formula  symmetry  method  V/N [Å^3/atom]  experiment
monoclinic tungsten aluminum oxide (WAlO₄)  C2/m  PBEsol  9.9  volume = 9.78 Å³/atom (diffraction)
tetragonal strontium bismuth hydride (Sr₂BiH₂)  I4/mmm  PBEsol  22.6  -